Computed values

Crystal & Symmetry & System & Theory & Remark & Result & experimental value \\
\hline
CrZr4NbN6 & P-3m1 & - & HSEsol & - & calculated VBM–CBM gap 0.00 eV & - \\
SrBa2F6 & P-3m1 & - & DFT (PBEsol) & - & lowest optical-branch frequency at the BZ center (negative for an imaginary mode) 59.52 1/cm; mean high-frequency relative permittivity 2.382; directionally averaged long-wavelength refractive index 1.543; Δn (n$_e$ − n$_o$) 0.000 & - \\
SiC & P-6m2 & - & DFT-LDA & - & volume per atom 13.1 Å3/atom & SiC (24-layer polytype, R3m): volume = 10.37 Å³/atom (diffraction) \\
alpha-germanium telluride & R3m, no. 160 & under an applied pressure of 3 GPa & DFT (PBEsol) & without LO-TO splitting & ω$_{max}$(Γ) 112 1/cm & GeTe (rhombohedral ferroelectric, R3m) at ambient pressure: highest zone-centre phonon = 127 cm⁻¹ (Raman scattering) \\